{"compound": "cubic KMgBO3", "space_group": "No. 198", "method": "r2SCAN", "electron density-of-states effective mass [m0]": 0.54, "N_c at 300 K [cm⁻³]": 1e+19, "energy distance from the lowest conduction band to the next [eV]": 1.73, "effective mass of a hole (m*_h) [m0]": 6.2, "density of states effective mass of holes [m0]": 20, "N_v at 300 K [cm⁻³]": 2.2e+21}
{"compound": "orthorhombic La2MgMnSe5", "space_group": "No. 36", "method": "HSE06", "theoretical minimum direct energy gap [eV]": 1.89}
{"compound": "Ba2AgAu3Ga4", "space_group": "P-4m2", "method": "r2SCAN", "ρλ figure of merit along the worst transport axis [×10⁻¹⁶ Ω m²]": 30.3}
{"compound": "Na4Sc3PaTe8", "space_group": "R-3m", "method": "r2SCAN+rVV10", "net magnetization [μ_B/atom]": 0.02}
{"compound": "C10H10BrClN2OS", "space_group": "P-1", "method": "r2SCAN+rVV10", "mean Bader effective charge Q_B of C [e]": 0.26, "mean Bader effective charge Q_B of H [e]": 0.17, "mean Bader effective charge Q_B of O [e]": -1.22, "mean Bader effective charge Q_B of N [e]": -1.33, "mean Bader effective charge Q_B of S [e]": -0.01, "mean Bader effective charge Q_B of Br [e]": -0.09}
{"compound": "orthorhombic WRu3", "space_group": "No. 59", "method": "r2SCAN", "elastic stiffness C11 [GPa]": 621, "elastic stiffness C12 [GPa]": 211, "elastic stiffness C13 [GPa]": 211, "elastic stiffness C22 [GPa]": 554, "elastic stiffness C23 [GPa]": 213, "elastic stiffness C33 [GPa]": 558}
{"compound": "orthorhombic La2CuSe", "space_group": "No. 63", "method": "r2SCAN+rVV10", "volume-normalized absorption cross section of a small nanosphere in water (400–700 nm) [μm²/μm³]": 30, "volume-normalized absorption cross section of a small nanosphere in water (700–1350 nm) [μm²/μm³]": 8.9}
{"compound": "trigonal Co2PdTe6", "space_group": "No. 162", "method": "HSE06", "theoretical E_gap with SO coupling [eV]": 0.00}
{"compound": "RbK2NpF6", "space_group": "P21/c", "method": "HSE06", "theoretical E_g [eV]": 2.40}
{"compound": "monoclinic Er(SeO3)F", "space_group": "No. 14", "method": "r2SCAN", "energy separation between the two highest valence bands [eV]": 0.00}
{"compound": "monoclinic FeNi3Al", "space_group": "No. 12", "method": "r2SCAN", "minimum iron–nickel bond distance d_min [Å]": 2.43, "shortest Ni–Ni bond length [Å]": 2.44, "minimum nickel–aluminum bond distance d_min [Å]": 2.45}
{"compound": "monoclinic Y4RhSb", "space_group": "No. 11", "method": "r2SCAN", "volume-normalized absorption cross section of a small nanosphere in water (400–700 nm) [μm²/μm³]": 17, "volume-normalized absorption cross section of a small nanosphere in water (700–1350 nm) [μm²/μm³]": 7.3}
{"compound": "YZrIrO6", "space_group": "P-31c", "method": "r2SCAN", "electric field gradient V_zz at Y [×10²¹ V/m²]": 3.38, "Y quadrupolar asymmetry parameter η_Q": 0.63, "electric field gradient V_zz at Zr [×10²¹ V/m²]": 5.27, "Zr quadrupolar asymmetry parameter η_Q": 0.71, "absolute value of the nuclear quadrupole coupling constant of zirconium [MHz]": 22.4, "highest-frequency Zr NQR line [MHz]": 6.22}
{"compound": "tetragonal Li2CeNpF8", "space_group": "No. 82", "method": "r2SCAN+U", "net magnetization [μ_B/atom]": 0.00}
{"compound": "trigonal InSbCl6", "space_group": "No. 143", "method": "r2SCAN+rVV10", "effective mass of holes in the a–b plane [m0]": 2.8, "hole effective mass along the c axis [m0]": 1.3}
{"compound": "hexagonal WIrB4", "space_group": "No. 187", "method": "r2SCAN", "W 5d contribution to N(E_F) in states per eV per W atom": 0.39, "Ir 5d contribution to N(E_F) in states per eV per Ir atom": 0.81, "B 2p contribution to N(E_F) in states per eV per B atom": 0.13}
{"compound": "orthorhombic Sc4Bi3Te", "space_group": "No. 65", "method": "r2SCAN+rVV10", "elastic stiffness C44 [GPa]": 27.8, "elastic stiffness C55 [GPa]": 66.4, "elastic stiffness C66 [GPa]": 27.8}
{"compound": "tetragonal Y2Co2B2CN", "space_group": "No. 99", "method": "r2SCAN", "DOS at the Fermi level [per eV per atom]": 0.42}
{"compound": "monoclinic Pb2CdO2BrCl", "space_group": "No. 8", "method": "r2SCAN+rVV10", "atomic volume [Å³ per atom]": 22.1}
{"compound": "triclinic BiFeVO5", "space_group": "No. 2", "method": "r2SCAN+U", "modulus of elasticity in shear [GPa]": 32.0, "E-modulus [GPa]": 81.0, "Poisson's ratio ν": 0.27, "mass per unit volume [g/cc]": 5.94, "bulk modulus −V(∂P/∂V) [GPa]": 54.9, "universal anisotropy factor A_U": 1.9}
{"compound": "monoclinic Sr2W3O10", "space_group": "No. 12", "method": "HSE06", "theoretical E_g [eV]": 0.75}
{"compound": "SmMn2Ge2", "space_group": "I4/mmm", "method": "r2SCAN", "germanium 4p occupation number per atom": 3.3, "band center ε_4p − E_F of occupied Ge states [eV]": -3.21}
{"compound": "andradite (Ca3Fe2Si3O12)", "method": "r2SCAN+U", "ratio of bulk to shear moduli (K/G)": 1.77, "P-wave velocity V_P [km/s]": 8.42, "transverse sound velocity [km/s]": 4.78, "average speed of sound [km/s]": 5.32, "Debye characteristic temperature [K]": 712, "lower limit of lattice thermal conductivity [W/(m·K)]": 2.0, "experimental value": "longitudinal speed of sound = 8.51 km/s (andradite (garnet)), transverse speed of sound = 4.85 km/s (andradite (garnet)), mean speed of sound = 5.386 km/s (measured elastic constants), Debye temperature = 721 K (from elastic constants, measured elastic constants)"}
{"compound": "cubic Ba2HfSnO6", "space_group": "No. 225", "method": "r2SCAN", "barium 5p occupation number per atom": 5.9, "mean energy of the filled barium 5p states measured from the valence band edge [eV]": -10.39, "hafnium 5d occupation number per atom": 1.9, "mean energy of the filled hafnium 5d states measured from the valence band edge [eV]": -2.72, "tin 5s occupation number per atom": 0.6, "mean energy of the filled tin 5s states measured from the valence band edge [eV]": -6.25}
{"compound": "hexagonal CaMg2(SO4)3", "space_group": "No. 176", "method": "r2SCAN", "absolute value of the nuclear quadrupole coupling constant of magnesium [MHz]": 0.182, "highest-frequency Mg NQR line [MHz]": 0.055, "electric field gradient V_zz at S [×10²¹ V/m²]": -0.83, "S quadrupolar asymmetry parameter η_Q": 0.61, "absolute value of the nuclear quadrupole coupling constant of sulfur [MHz]": 1.40, "highest-frequency S NQR line [MHz]": 0.740}
{"compound": "trigonal Ca9O2F14", "space_group": "No. 147", "method": "r2SCAN", "slope of E_g versus pressure [meV/GPa]": 37.5, "theoretical V(dE_g/dV) [eV]": -3.04, "theoretical change in the smallest direct energy gap per unit volumetric strain [eV]": -3.04, "bulk modulus −V(∂P/∂V) [GPa]": 81.0}
{"compound": "LaEuPt2Ge4", "space_group": "Amm2", "method": "r2SCAN", "average volume of lanthanum atoms by Bader partitioning [Å³]": 22.2, "average volume of europium atoms by Bader partitioning [Å³]": 19.8, "average volume of platinum atoms by Bader partitioning [Å³]": 23.5, "average volume of germanium atoms by Bader partitioning [Å³]": 19.8}
{"compound": "CrIr2Zn2", "space_group": "I4/mmm", "method": "r2SCAN", "d ln μ/d ln V of the magnetic moment μ": 1.00, "bulk modulus −V(∂P/∂V) [GPa]": 193}
{"compound": "monoclinic Ba3Au4Zn7", "space_group": "No. 12", "method": "r2SCAN", "theoretical E_gap with SO coupling [eV]": 0.00}
{"compound": "hexagonal TiMnSi", "space_group": "No. 189", "method": "r2SCAN", "absolute value of the nuclear quadrupole coupling constant of manganese [MHz]": 14.3, "highest-frequency Mn NQR line [MHz]": 4.25}
{"compound": "orthorhombic LaYCo2Si4", "space_group": "No. 38", "method": "r2SCAN", "DOS at the Fermi level [per eV per atom]": 0.45}
{"compound": "tetragonal Sc2RuGaC", "space_group": "No. 123", "method": "r2SCAN", "reflectivity at 450 nm [%]": 50, "reflectivity at 550 nm [%]": 47, "reflectivity at 633 nm [%]": 53, "reflectivity at 650 nm [%]": 54}